formula; symmetry; system; method; remark; result; measured
LaAu4Ga3; P4/mmm; -; DFT-PBEsol; -; K0 105 GPa; -
OSnZn3; Pm-3m; -; AM05; -; DOS within ~0.2 eV of EF 0.423 states/eV per atom; -
F5HgV; C2/c; -; DFT-r2SCAN; -; magnetization M 0.00 Bohr magnetons per atom; -
HfNbSe6Sr2; P4/mmm; -; vdW-DF; doubtful: it includes the strain energy of another functional's geometry; formation energy -1.32 eV atom⁻¹; -
H2KO3PS; Cm; (001)-plane biaxial strain: +1%; DFT-PBEsol; -; "unit-cell edge length a 6.555 angstrom; b 6.317 angstrom; unit cell dimension c 5.883 angstrom; ρ_calc 2.201 g/cc; average nearest-neighbour interatomic distance 1.505 angstrom; distance from hydrogen to the closest atom in its first coordination shell 1.056 angstrom"; H2KO3PS (Cm): a = 6.549, b = 6.317, c = 5.894 Å (293 K, X-ray diffraction, on the paper's own axes)
InPt2; P63/mmc; -; HLE17; -; DOS within ~0.2 eV of EF 0.278 states/eV per atom; -
L12 CrPt3; -; (110)-plane biaxial strain: +3%; CHGNet 0.3.0 (machine-learned potential); -; atomic volume 15.4 Å³/atom; unstrained CrPt3 (Pm-3m): volume = 14.52 Å³/atom (diffraction)
Ti5In; Cmmm; -; AM05; -; DOS within ~0.2 eV of EF 1.382 states/eV per atom; -
CuIn3Rh2Y3; P-62m; -; PET-OMAD-S (machine-learned potential); -; formation energy -0.69 eV atom⁻¹; -
BiSb3Te3; R-3m; -; optB88-vdW; doubtful: it includes the strain energy of another functional's geometry; formation energy -0.11 eV atom⁻¹; -
CdF4Pb; P4/mmm; at 20 GPa; mBEEF; -; hole effective mass (harmonic mean over directions) 2.191 m₀; -
Ag2CuFrTe2; C2/m; cell parameters taken from FrAg2CuSe2; GAM; -; "arithmetic mean of the Voigt and Reuss shear moduli 8.42 GPa; Young's modulus (Voigt–Reuss–Hill average) 22.34 GPa; VRH Poisson's ratio 0.327; aggregate compressional wave velocity VP 2.395 km s⁻¹; transverse sound velocity vt of the polycrystalline aggregate 1.215 km s⁻¹"; -